DFT results

Ge2SnSiO8 [P-1, triclinic]; MS2; mean electron effective mass 0.24 electron masses
CdCl2-type nickel(II) chloride, nanosheet, 3L; WC; computed band gap 0.96 eV [experiment: bulk NiCl2 (R-3m): band gap = 4.7 eV (single crystal, 100 K, photoconductivity)]